- AlGa4P4Sb (space group Cm): GFN1-xTB (tight binding) volume per atom 23.2 Å³/atom
- In3GaTe4 (space group I-42m): PET-MAD-S 1.6 (machine-learned potential) volume per atom 32.0 Å³/atom
- HfTa2C3 (space group P-3m1): DFT-PBE volume per atom 11.6 Å³/atom
- KNi2Se2 (space group I4/mmm): WC volume per atom 19.5 Å³/atom; vs expt.: volume = 20.49 Å³/atom (diffraction)
- PtSTe (space group P3m1): PET-MAD-S 1.6 (machine-learned potential) (remark: doubtful: it relaxed to a cell whose proportions differ from the given one's by over 8%) volume per atom 22.6 Å³/atom
- Li8H6O6BrCl (space group Pm): SevenNet-0 (machine-learned potential) volume per atom 12.0 Å³/atom
- Si5GeN8 (space group R-3m): DFT-PBEsol volume per atom 8.6 Å³/atom
- ScIn2GaN4 (space group Cmmm): PET-OMat-S (machine-learned potential) volume per atom 12.0 Å³/atom